Computed values

Sc5Ru3 in P63/mcm / DFT (r2SCAN) / average vacancy-set energy 1.64 eV
Zr3Pd4 in R-3, (02-21) slab / DFT (r2SCAN) / surface energy 1.76 J m-2
Na2MgSiO4 in Pc / r²SCAN+rVV10 / mean atomic volume 12.4 Å3/atom [experiment: volume 12.65 Å³/atom (diffraction)]
CuGa3As2Te2 in C2 / HSE06 with spin-orbit coupling / ΔE_g (smallest vertical gap minus band gap, HSE06 with SOC) 0.00 eV / spin–orbit lowering of the HSE06 gap E_g 0.14 eV